Simulation summary

Within PET-MAD-S 1.6 (machine-learned potential), Al2PAs (Pmc21, orthorhombic) (at a pressure of 4 GPa) is found to have a lattice thermal conductivity at 300 K, averaged over x, y and z of 56.89 W m⁻¹ K⁻¹ and a lattice thermal conductivity (κ_xx + κ_yy + κ_zz)/3 at 300 K with one isotope per element of 56.89 W m⁻¹ K⁻¹.
RbBeSb (P-6m2, hexagonal) was studied in PBEsol (remark: doubtful: two programs disagree under PBEsol), where its lattice thermal conductivity at 300 K, averaged over x, y and z equals 6.479 W m⁻¹ K⁻¹, its κ_ph(300 K) perpendicular to the c axis equals 8.598 W m⁻¹ K⁻¹ and its lattice thermal conductivity (κ_xx + κ_yy + κ_zz)/3 at 300 K with one isotope per element equals 6.571 W m⁻¹ K⁻¹.
Within r²SCAN+D3(BJ), 2H-WS2 is found to have a lattice thermal conductivity at 300 K, averaged over x, y and z of 134.1 W m⁻¹ K⁻¹, a κ_ph(300 K) perpendicular to the c axis of 199.4 W m⁻¹ K⁻¹ and a lattice thermal conductivity (κ_xx + κ_yy + κ_zz)/3 at 300 K with one isotope per element of 185.9 W m⁻¹ K⁻¹. As measured, WS2 (P63/mmc) has a thermal conductivity of 53 W/(m K) (bilayer) and a thermal conductivity of 124 W/(m K) (in the basal plane, 295 K).
Within PET-OMAD-S (machine-learned potential), Pb2STe (R-3m, rhombohedral) is found to have a lattice thermal conductivity at 300 K, averaged over x, y and z of 1.347 W m⁻¹ K⁻¹, a κ_ph(300 K) perpendicular to the c axis of 1.205 W m⁻¹ K⁻¹, a κ_L along the c axis at 300 K of 1.630 W m⁻¹ K⁻¹ and a lattice thermal conductivity (κ_xx + κ_yy + κ_zz)/3 at 300 K with one isotope per element of 1.349 W m⁻¹ K⁻¹.
Within r²SCAN, CuAu-type InGaP2 (remark: doubtful: two programs disagree under PBEsol) is found to have a lattice thermal conductivity at 300 K, averaged over x, y and z of 62.86 W m⁻¹ K⁻¹ and a lattice thermal conductivity (κ_xx + κ_yy + κ_zz)/3 at 300 K with one isotope per element of 65.20 W m⁻¹ K⁻¹.
Within r²SCAN, CsMg2Zn2As3 (Pmmm, orthorhombic) is found to have a lattice thermal conductivity at 300 K, averaged over x, y and z of 1.688 W m⁻¹ K⁻¹ and a lattice thermal conductivity (κ_xx + κ_yy + κ_zz)/3 at 300 K with one isotope per element of 1.709 W m⁻¹ K⁻¹.
BAl2N3 (Cmc21, orthorhombic) was studied in PET-OMAD-S (machine-learned potential), where its lattice thermal conductivity at 300 K, averaged over x, y and z equals 95.65 W m⁻¹ K⁻¹ and its lattice thermal conductivity (κ_xx + κ_yy + κ_zz)/3 at 300 K with one isotope per element equals 96.78 W m⁻¹ K⁻¹.
Al5As3Sb2 (Imm2, orthorhombic) ((001) biaxial strain, ε = +3%) was studied in PET-MAD-S 1.6 (machine-learned potential), where its lattice thermal conductivity at 300 K, averaged over x, y and z equals 29.92 W m⁻¹ K⁻¹ and its lattice thermal conductivity (κ_xx + κ_yy + κ_zz)/3 at 300 K with one isotope per element equals 30.42 W m⁻¹ K⁻¹.
Within PET-OMat-S (machine-learned potential), MgSe2 (Pnnm, orthorhombic) is found to have a lattice thermal conductivity at 300 K, averaged over x, y and z of 5.651 W m⁻¹ K⁻¹ and a lattice thermal conductivity (κ_xx + κ_yy + κ_zz)/3 at 300 K with one isotope per element of 5.914 W m⁻¹ K⁻¹.
Within r²SCAN, MgBe3Se4 (P-43m, cubic) is found to have a lattice thermal conductivity at 300 K, averaged over x, y and z of 30.07 W m⁻¹ K⁻¹ and a lattice thermal conductivity (κ_xx + κ_yy + κ_zz)/3 at 300 K with one isotope per element of 34.28 W m⁻¹ K⁻¹.
Within PBEsol, LiAlF4 (Cmmm, orthorhombic) (remark: doubtful: two programs disagree under PBEsol) is found to have a lattice thermal conductivity at 300 K, averaged over x, y and z of 7.104 W m⁻¹ K⁻¹ and a lattice thermal conductivity (κ_xx + κ_yy + κ_zz)/3 at 300 K with one isotope per element of 7.122 W m⁻¹ K⁻¹.
Within PET-OMat-S (machine-learned potential), CdSnAs2 (P-4m2) (+1.2% biaxial strain in the (001) plane) is found to have a lattice thermal conductivity at 300 K, averaged over x, y and z of 7.510 W m⁻¹ K⁻¹, a κ_ph(300 K) perpendicular to the c axis of 7.936 W m⁻¹ K⁻¹, a κ_L along the c axis at 300 K of 6.659 W m⁻¹ K⁻¹ and a lattice thermal conductivity (κ_xx + κ_yy + κ_zz)/3 at 300 K with one isotope per element of 7.673 W m⁻¹ K⁻¹. In experiments on unstrained CdSnAs2 (I-42d), the thermal conductivity is 4 W/(m K) (298 K).
Within PET-OMAD-S+D3(BJ) (machine-learned potential), LiNbO3-type MgTiO3 (R3c) is found to have a lattice thermal conductivity at 300 K, averaged over x, y and z of 12.89 W m⁻¹ K⁻¹, a κ_ph(300 K) perpendicular to the c axis of 12.89 W m⁻¹ K⁻¹, a κ_L along the c axis at 300 K of 12.88 W m⁻¹ K⁻¹ and a lattice thermal conductivity (κ_xx + κ_yy + κ_zz)/3 at 300 K with one isotope per element of 13.03 W m⁻¹ K⁻¹. In the lab, MgTiO3 (R-3) shows a thermal conductivity of 6.7 W/(m K) (ceramic, 298 K, 1.7% porosity).
Pb3CaTe4 (Cmmm, orthorhombic) was studied in r²SCAN (remark: doubtful), where its lattice thermal conductivity at 300 K, averaged over x, y and z equals 1.022 W m⁻¹ K⁻¹ and its lattice thermal conductivity (κ_xx + κ_yy + κ_zz)/3 at 300 K with one isotope per element equals 1.024 W m⁻¹ K⁻¹.
Ca2SnO4 (Pbam, orthorhombic) was studied in PET-OMat-S (machine-learned potential), where its lattice thermal conductivity at 300 K, averaged over x, y and z equals 8.179 W m⁻¹ K⁻¹ and its lattice thermal conductivity (κ_xx + κ_yy + κ_zz)/3 at 300 K with one isotope per element equals 8.290 W m⁻¹ K⁻¹.
Cs2Na2STe (P4mm, tetragonal) was studied in r²SCAN, where its lattice thermal conductivity at 300 K, averaged over x, y and z equals 0.749 W m⁻¹ K⁻¹, its κ_ph(300 K) perpendicular to the c axis equals 0.845 W m⁻¹ K⁻¹, its κ_L along the c axis at 300 K equals 0.558 W m⁻¹ K⁻¹ and its lattice thermal conductivity (κ_xx + κ_yy + κ_zz)/3 at 300 K with one isotope per element equals 0.750 W m⁻¹ K⁻¹.
Within PET-OMat-S+D3(BJ) (machine-learned potential), magnesite (MgCO3) (R-3c, rhombohedral) (-1.5% strain applied along the [1-100] axis) is found to have a lattice thermal conductivity at 300 K, averaged over x, y and z of 17.93 W m⁻¹ K⁻¹, a κ_ph(300 K) perpendicular to the c axis of 17.93 W m⁻¹ K⁻¹, a κ_L along the c axis at 300 K of 17.93 W m⁻¹ K⁻¹ and a lattice thermal conductivity (κ_xx + κ_yy + κ_zz)/3 at 300 K with one isotope per element of 18.32 W m⁻¹ K⁻¹. As measured, unstrained MgCO3 (magnesite, R-3c) has a thermal conductivity of 5.83 W/(m K) (polycrystal, 298 K), a thermal conductivity of 5.82 W/(m K) (298 K, natural) and a thermal conductivity of 5.84 W/(m K) (293 K).
Within PET-MAD-S 1.6 (machine-learned potential), ScGa2Cu3O6 (C2/m, monoclinic) is found to have a lattice thermal conductivity at 300 K, averaged over x, y and z of 14.56 W m⁻¹ K⁻¹ and a lattice thermal conductivity (κ_xx + κ_yy + κ_zz)/3 at 300 K with one isotope per element of 14.71 W m⁻¹ K⁻¹.
Hf2ZrS6 (P-31m) was studied in r²SCAN+D3(BJ), where its lattice thermal conductivity at 300 K, averaged over x, y and z equals 9.565 W m⁻¹ K⁻¹, its κ_ph(300 K) perpendicular to the c axis equals 13.06 W m⁻¹ K⁻¹, its κ_L along the c axis at 300 K equals 2.570 W m⁻¹ K⁻¹ and its lattice thermal conductivity (κ_xx + κ_yy + κ_zz)/3 at 300 K with one isotope per element equals 9.632 W m⁻¹ K⁻¹.
Within PET-MAD-S 1.6+D3(BJ) (machine-learned potential), antifluorite K2O is found to have a lattice thermal conductivity at 300 K, averaged over x, y and z of 4.555 W m⁻¹ K⁻¹ and a lattice thermal conductivity (κ_xx + κ_yy + κ_zz)/3 at 300 K with one isotope per element of 4.574 W m⁻¹ K⁻¹.
AlB3N4 (P-4m2, tetragonal) (+1.5% strain applied along the [110] axis) was studied in PET-OMat-S (machine-learned potential), where its lattice thermal conductivity at 300 K, averaged over x, y and z equals 187.0 W m⁻¹ K⁻¹, its κ_ph(300 K) perpendicular to the c axis equals 219.7 W m⁻¹ K⁻¹, its κ_L along the c axis at 300 K equals 121.5 W m⁻¹ K⁻¹ and its lattice thermal conductivity (κ_xx + κ_yy + κ_zz)/3 at 300 K with one isotope per element equals 208.8 W m⁻¹ K⁻¹.
Within PBEsol, Cd3HgTe4 (P-43m, cubic) is found to have a lattice thermal conductivity at 300 K, averaged over x, y and z of 2.366 W m⁻¹ K⁻¹ and a lattice thermal conductivity (κ_xx + κ_yy + κ_zz)/3 at 300 K with one isotope per element of 2.379 W m⁻¹ K⁻¹.
SrTaNO2 (I4cm, tetragonal) was studied in PET-OMAD-S (machine-learned potential), where its lattice thermal conductivity at 300 K, averaged over x, y and z equals 7.084 W m⁻¹ K⁻¹, its κ_ph(300 K) perpendicular to the c axis equals 7.379 W m⁻¹ K⁻¹, its κ_L along the c axis at 300 K equals 6.494 W m⁻¹ K⁻¹ and its lattice thermal conductivity (κ_xx + κ_yy + κ_zz)/3 at 300 K with one isotope per element equals 7.095 W m⁻¹ K⁻¹.
CdHgS2 (Pmn21, orthorhombic) was studied in PET-OMat-S (machine-learned potential), where its lattice thermal conductivity at 300 K, averaged over x, y and z equals 1.592 W m⁻¹ K⁻¹ and its lattice thermal conductivity (κ_xx + κ_yy + κ_zz)/3 at 300 K with one isotope per element equals 1.604 W m⁻¹ K⁻¹.